Computed values

According to vdW-DF2, cubic AlCo2Si (Fm-3m, #225) (+1.6% biaxial strain in (110), no Poisson relaxation) has a total magnetic moment per atom of 0.30 μ_B/atom. According to HSE06, CaI2 (P-62m) has a theoretical minimum vertical band gap of 4.017 eV. According to HSE06+D3(BJ), MgAl2SnO6 (P-3m1) has a theoretical minimum vertical band gap of 1.600 eV. In experiments on unstrained FeNi3 (Pm-3m), the volume is 11.14 Å³/atom (diffraction). At the LDA level, awaruite (FeNi3) (ε_[110] = -2%, uniaxial) shows an average volume per atom of 10.2 A^3/atom. At the LDA level, tetragonal Sn2AlMgBa (I-4m2, #119) ([001], [100] shear strain component = +0.75%) shows a density of states N(E) averaged over approximately EF ± 0.2 eV of 0.410 states/eV per atom. According to optPBE-vdW, SrAuSi (Pmma) (remark: doubtful) has a density of states N(E) averaged over approximately EF ± 0.2 eV of 0.339 states/eV per atom. According to HSE06, LaPdP (P-6m2) (remark: doubtful: it includes the strain energy of another functional's geometry) has an E_f of -1.52 eV/atom. At the optB88-vdW level, rhombohedral AlGeS2 (R-3m, #166) shows a density of states N(E) averaged over approximately EF ± 0.2 eV of 0.217 states/eV per atom and a ⟨vF⟩ of 6.736 10⁵ m/s. According to PBEsol+DMFT, cubic SnZnCo2 (Fm-3m, #225) (biaxially strained by +0.8% in the (110) plane) has a highest long-lived on-site d-electron moment in the paramagnetic (PM) phase of 0.282 Bohr magnetons, a maximum equal-time d-shell moment of 1.361 Bohr magnetons and a quasiparticle mass enhancement 1/Z of 1.665. According to r2SCANh, tetragonal AlK2F5 (P4/mmm, #123) has a theoretical E_gap of 8.48 eV. According to r2SCAN+D3(BJ), tetragonal ZnCu2Br4 (I-42m, #121) (remark: without LO-TO splitting) has a highest optical phonon frequency at Γ of 211 cm-1. At the SevenNet-l3i5 (machine-learned potential) level, rhombohedral CuMg2Sr (R3m, #160) (remark: without LO-TO splitting) shows a highest optical phonon frequency at Γ of 270 cm-1.